Calculated properties

* 2H-tungsten ditelluride (No. 194): rVV10 shear modulus (Hill average) 28.91 GPa, Young's modulus (Hill average) 70.17 GPa, elastic constant C11 121.4 GPa, elastic constant C12 26.26 GPa, elastic constant C13 14.21 GPa [measured: WTe2 (Pmn21): Young's modulus 149.1 GPa (monolayer)]
* Hf3Zr2TiN6 (No. 8): MACE-MPA-0 (machine-learned potential) shear modulus (Hill average) 133.7 GPa, Young's modulus (Hill average) 343.8 GPa, Poisson's ratio (Hill average) 0.285, longitudinal speed of sound in a polycrystal 6.614 km/s, transverse speed of sound in a polycrystal 3.626 km/s, elastic Debye temperature 532.3 K
* Ca2HfTeO6 (C2/m): SevenNet-l3i5 (machine-learned potential) shear modulus (Hill average) 64.72 GPa, Young's modulus (Hill average) 168.1 GPa, Poisson's ratio (Hill average) 0.298, longitudinal speed of sound in a polycrystal 6.200 km/s, transverse speed of sound in a polycrystal 3.323 km/s, elastic Debye temperature 462.1 K
* YTaO4 (I41md): SevenNet-0 (machine-learned potential) shear modulus (Hill average) 61.28 GPa, Young's modulus (Hill average) 164.2 GPa, elastic constant C11 344.0 GPa, elastic constant C12 16.02 GPa, elastic constant C13 120.2 GPa, elastic constant C33 357.6 GPa [measured: YTaO4 (P2/c): Young's modulus 182 GPa (film, nanoindentation)]
* Hf2Zr3Ti2N7 (No. 12): SevenNet-0 (machine-learned potential) shear modulus (Hill average) 109.5 GPa, Young's modulus (Hill average) 290.2 GPa
* Ta3Ru3P2 (Pm): PET-OMat-S (machine-learned potential) (remark: doubtful: it relaxed to a cell whose proportions differ from the given one's by over 8%) shear modulus (Hill average) 72.52 GPa, Young's modulus (Hill average) 194.6 GPa, Poisson's ratio (Hill average) 0.342, longitudinal speed of sound in a polycrystal 4.979 km/s, transverse speed of sound in a polycrystal 2.441 km/s, elastic Debye temperature 327.4 K
* YSc3AlN5 (No. 160): PET-OMat-S (machine-learned potential) shear modulus (Hill average) 125.2 GPa, Young's modulus (Hill average) 308.1 GPa, elastic constant C11 367.2 GPa, elastic constant C12 119.4 GPa, elastic constant C13 83.03 GPa, elastic constant C33 414.1 GPa
* Ni3GeSi2 (No. 6): SevenNet-0 (machine-learned potential) shear modulus (Hill average) 32.79 GPa, Young's modulus (Hill average) 92.63 GPa, Poisson's ratio (Hill average) 0.413, longitudinal speed of sound in a polycrystal 5.662 km/s, transverse speed of sound in a polycrystal 2.183 km/s, elastic Debye temperature 319.6 K
* Ag2CuSn (Pmm2): PET-OMat-S (machine-learned potential) shear modulus (Hill average) 19.31 GPa, Young's modulus (Hill average) 53.66 GPa, Poisson's ratio (Hill average) 0.390, longitudinal speed of sound in a polycrystal 3.398 km/s, transverse speed of sound in a polycrystal 1.446 km/s, elastic Debye temperature 186.1 K
* GeTaCSn (No. 156): SevenNet-l3i5 (machine-learned potential) shear modulus (Hill average) 19.96 GPa, Young's modulus (Hill average) 55.95 GPa, elastic constant C11 111.1 GPa, elastic constant C12 81.66 GPa, elastic constant C13 77.56 GPa, elastic constant C33 167.5 GPa
* Ti3VC4 (Pm-3m): SevenNet-0 (machine-learned potential) shear modulus (Hill average) 150.1 GPa, Young's modulus (Hill average) 388.7 GPa, elastic constant C11 597.6 GPa, elastic constant C12 174.4 GPa, elastic constant C44 118.9 GPa, Poisson's ratio (Hill average) 0.295
* zirconium germanate (No. 18): rigid-ion Morse (force field) shear modulus (Hill average) 121.4 GPa, Young's modulus (Hill average) 314.9 GPa